r²SCAN predicts that B₂O₂S in P1̄ has a formation energy from the elements of -1.84 eV per atom.

diffusion Monte Carlo on cohesion (with LDA's fixed nodes) predicts that ScKr₂F₇ in P4mm has a diffusion Monte Carlo cohesive energy of 2.57 eV per atom.

r²SCAN predicts that a Mn₅Si₃C(0001) slab in P6₃/mcm has an E_surf of 1.88 J/m².

r²SCAN gives MnFe₆ in P6̄m2 a formation energy from the elements of 0.14 eV per atom.

r2SCAN+U gives nickel tellurite in R3̄ a calculated minimum vertical gap between the valence and conduction bands of 3.13 eV.

r2SCAN+U+rVV10 gives NbMoO2Br4 in C2/c a volume of 26.5 Å^3/atom.

r²SCAN gives NiPt₅In₂ in I4/mmm a magnetic moment per atom of 0.16 μ_B/atom.

r²SCAN gives ReB2-type tungsten diboride in P6₃/mmc an incompressibility of 323 GPa.

r2SCAN+rVV10 predicts that Mo₄Te₃ in Cccm has a volume of 23.0 Å^3/atom.

r²SCAN predicts that CaMo in P4/nmm has a calculated density of 3.86 g/cm^3, an energy relative to the most stable decomposition products of 42 meV/atom, a cohesive energy of 3.82 eV per atom and a total DOS at the Fermi energy of 0.52 per eV per atom.

G0W0 from HSE06 with spin-orbit coupling predicts that CdGaBiSe in P3m1 (start: HSE06) has a G0W0 class margin of 0.54 eV.

r2SCAN+rVV10 predicts that La₂AlSe₅ in Pm (spin polarization neglected) has a calculated E_g of 0.59 eV.

In experiments on ReB2 (hexagonal ReB2 type, P63/mmc), the bulk modulus is 383 GPa (295 K, resonant ultrasound spectroscopy). r²SCAN predicts that rhenium diboride in P6₃/mmc has an incompressibility of 350 GPa.

r²SCAN gives Ti₃NbC₄ in Cmmm a calculated E_g of 0.00 eV.

r²SCAN gives Cu₇Fe₁₀TcO₂₄ in C2/m a magnetic moment per atom of 0.00 μ_B/atom.

r²SCAN predicts that La₅GdO₈ in P3m1 has an incompressibility of 95 GPa.